How well do first-principles methods describe HoSb (Fm-3m)?

Lattice constant a
- calculated, GGA-PBEsol: 6.127 Å
- experiment: 6.13 Å (NaCl type)
- experiment: 6.131 Å (NaCl type)

Volume
- calculated, PET-OMat-S (machine-learned potential): 29.47 Å³/atom
- calculated, r²SCAN+rVV10: 28.8 Å³/atom
- calculated, GGA-PBEsol: 28.76 Å³/atom
- calculated, r²SCAN: 29.22 Å³/atom
- calculated, SevenNet-l3i5 (machine-learned potential): 29.51 Å³/atom
- experiment: 28.79 Å³/atom (diffraction)